Calculated properties

Heusler LiRhGa₂ / DFT (r2SCAN) / formation energy: -0.58 eV per atom
K4CdP2 (space group R-3m) / PET-OMAD-S (machine-learned potential) / volume: 35.0 Å³ per atom
Mo₂Se₃Te (space group P6̄m2) / HSE06+D3(BJ) (remark: without LO-TO splitting) / highest zone-center phonon: 374 cm⁻¹
2H-chromium disulfide / rVV10 (remark: without LO-TO splitting) / highest zone-center phonon: 487 cm⁻¹
β-platinum dioxide (space group Pnnm), uniaxially strained by -4.5% along [001] / AM05 / calculated band gap: 0.68 eV; vs expt.: PtO2 (P-3m1): band gap = 1.3 eV (film, optical)
MgGa2 (space group R-3m) / DFT (PBEsol) / density: 4.330 g/cm³ / mean distance to the nearest neighbour: 2.646 Å / lattice constant a: 4.004 Å / lattice constant c: 13.57 Å / mean distance from the Ga site to its 7 nearest neighbours: 2.732 Å
GdAuF₆ (space group R3̄) / hybrid DFT (HSE06) (remark: doubtful: the cells may be in different spin or electronic states, so their differences needn't come from the stated change) / calculated band gap: 2.63 eV
Cu2Sb-type manganese aluminum germanide (space group P4/nmm), biaxial ε∥ = -2%, (110) plane / HSE12 / calculated band gap: 0.00 eV; vs expt.: unstrained MnAlGe (P4/nmm): band gap = 0 eV (metallic, no gap)
SrMg₂Ti₂O₇ (space group Imm2), uniaxially strained by -2% along [100] / DFT (r2SCAN) / lowest optical phonon at the zone centre (negative if imaginary): 79.12 cm⁻¹ / mean electronic relative permittivity: 4.525 / long-wavelength refractive index (mean over directions): 2.127
iron digermanide (space group I4/mcm), uniaxially strained by -0.8% along [001] / TM / magnetic moment: 0.44 μB per atom
KNaCdTe₂ (space group I4̄m2) / DFT (LDA) / shear modulus (Hill average): 6.01 GPa / Young's modulus (Hill average): 16.61 GPa / elastic constant C11: 45.54 GPa / elastic constant C12: 11.70 GPa / elastic constant C13: 12.60 GPa
FeNi₂Cu (space group P4/mmm), with the lattice vectors of FePd₂Cu / hybrid DFT (HSE06) / lowest optical phonon at the zone centre (negative if imaginary): 95.20 cm⁻¹